{"formula": "rhombohedral perovskite AlLaO₃", "xc": "r²SCAN", "average volume per atom [Å3/atom]": 11, "experimental value": "volume 10.85 Å³/atom (diffraction)"}
{"formula": "MgZr2O5", "sg": "Cmcm", "xc": "rigid-ion Morse (force field)", "average volume per atom [Å3/atom]": 14}